Computed values

crystal, symmetry, system, functional, remark, result, expt.
Ti2Ni2GePt, "Pmn2_1, orthorhombic", -, GGA-PBEsol, -, electronic density of states near the Fermi level (within about 0.4 eV) 0.765 states/eV per atom, -
ordered Mg0.25Cd0.25Zn0.5O, "Amm2, orthorhombic", -, GGA-PBEsol, -, lowest ω_opt(Γ) (< 0 if imaginary) 49.13 cm-1, -
BiSbTe3, "R3m, rhombohedral", "two-dimensional (2D) nanosheet, 1L nanosheet", PBE+D3, -, E_vac − E_VBM 5.17 eV, -
Ni, -, "(110) face, thickness t = 14.7 Å", MEAM (force field), -, γ_surf 2.03 J/m², Ni (Fm-3m): mean surface energy = 1.9 J/m²
Al4B4AsP5Sb2, "P1, triclinic", -, GGA-PBEsol, -, formation energy from the elements -0.07 eV atom⁻¹, -
WSiC2, P63mc, "(10-10) surface, 10.8 Å film", GGA-PBE, -, electronic density of states near the Fermi level (within about 0.2 eV) 0.305 states/eV per atom, -
rhombohedral B4C, R-3m, "neutral C vacancy (2-fold site), 60-atom cell", r²SCAN, -, average outward relaxation of the first-neighbor shell around the defect 0.276 angstrom; maximum atomic displacement in the host lattice 0.276 angstrom, -
NaCl-type SnSe, -, "(001) face, thickness t = 6.0 Å", LAK, doubtful: it includes the strain energy of another functional's geometry, γ_surf 0.01 J/m², -
zinc-blende GaN, -, "(110) face, thickness t = 4.8 Å", r²SCAN, -, conduction band minimum below the vacuum level 4.29 eV, "GaN (wurtzite, P63mc): electron affinity = 4.1 eV (298 K)"
Pt2AuAg, C2/m, "(010) surface, 7.0 Å film", DFT-LDA, -, workfunction 5.06 eV, -
ScNb, "P-6m2, hexagonal", "(11-20) face, thickness t = 7.7 Å", GGA-PBE, -, electronic density of states near the Fermi level (within about 0.2 eV) 1.578 states/eV per atom, -
BaSrHf2O6, Cmmm, -, r²SCAN, -, polycrystalline transverse sound velocity 3.621 km/s; Debye temperature from elastic constants 493.5 K, -
CuInO2, "P6_3/mmc, hexagonal", biaxially strained by -3.6% in the (0001) plane, DFT-LDA, -, theoretical largest energy gap near the Fermi level 0.506 eV; theoretical energy separation between the highest filled and lowest empty states 0.506 eV, -
TiTaS2, "Imm2, orthorhombic", -, PET-MAD-S 1.6 (machine-learned potential), -, G_VRH 90.07 GPa; E_VRH 226.7 GPa; ν_H 0.259; longitudinal acoustic velocity (polycrystalline average) 5.862 km/s; polycrystalline transverse sound velocity 3.344 km/s; Debye temperature from elastic constants 447.7 K, -
ordered Ga0.4Al0.6Sb, "Cm, monoclinic", -, GGA-PBE, -, minimum atomic pair distance r_min 2.690 angstrom, -
Y2GeSiO7, "Cm, monoclinic", "neutral vacancy on the yttrium sublattice, 33-atom supercell, referenced to the pure elements", GGA-PBE, doubtful: it includes the strain energy of another functional's geometry, formation energy 14.51 eV, -
CdBr2, -, "In substituting for Cd in a sheet, 1 in 12", r²SCAN, -, conduction band minimum below the vacuum level 4.81 eV, -
LuFeGaO4, "R3m, rhombohedral", "neutral iron antisite on the lutetium site, calculated in a cell of 28 atoms", GGA-PBE, -, average outward relaxation of the first-neighbor shell around the defect -0.006 angstrom; maximum atomic displacement in the host lattice 0.183 angstrom, -
ordered Ga0.5Al0.5N, "P3m1, trigonal", "(11-20) face, thickness t = 7.9 Å", revPBE, doubtful: it includes the strain energy of another functional's geometry, γ_surf 1.96 J/m², -
KAg2SbTe4, I-42m, "(100) surface, 11.0 Å film", GGA-PBEsol, -, conduction band minimum below the vacuum level 4.26 eV, -
beta-NiAl, -, "(110) face, thickness t = 12.1 Å", GGA-PBEsol, -, γ_surf 1.81 J/m², -
GaAl3N4, Pm, "Sc substituting for Al (site 2 of 6), 1 in 12", mBJ, -, theoretical largest energy gap near the Fermi level 4.540 eV; theoretical energy separation between the highest filled and lowest empty states 4.540 eV, "GaAl3N4 (alloy, P63mc): band gap = 5.2 eV (film, doped, 295 K, photoluminescence)"
gamma-Si3N4, Fd-3m, -, DFT-LDA, doubtful: it includes the strain energy of another functional's geometry, formation energy from the elements -1.60 eV atom⁻¹, "formation enthalpy = -776 kJ/mol (powder, oxide melt drop solution calorimetry)"
ordered Ta0.5Nb0.5As0.25P0.75, "Pmm2, orthorhombic", "silicon-for-phosphorus substitution (next to 6 Nb), 16.7% Si substitution", AM05, doubtful, electronic density of states near the Fermi level (within about 0.4 eV) 0.329 states/eV per atom, -